Calculated properties

Task: estimate the PBEsol result for AlZn2CuNb2 (space group C2/m).
Answer: formation energy per atom -0.25 eV per atom

Q: What does r²SCAN give for monoclinic copper germanium sulfide (space group Cc)?
A: The formation energy per atom is -0.41 eV per atom.
Experiment gives Cu2GeS3 (Cc) a formation enthalpy of -214 kJ/mol (by electromotive force measurements).